Compound	Symmetry	Case	Theory	Atomic volume [Å³/atom]	observed
Ge2Si	Pmn2_1	-1.5% uniaxial strain along [001]	DFT-LDA	21.1	-
willemite-II Si3N4	I-43d	+0.75% uniaxial strain along [111]	PET-OMat-S+D3(BJ) (machine-learned potential)	9.6	unstrained Si3N4 (P63/m): volume 10.40 Å³/atom (295 K, diffraction)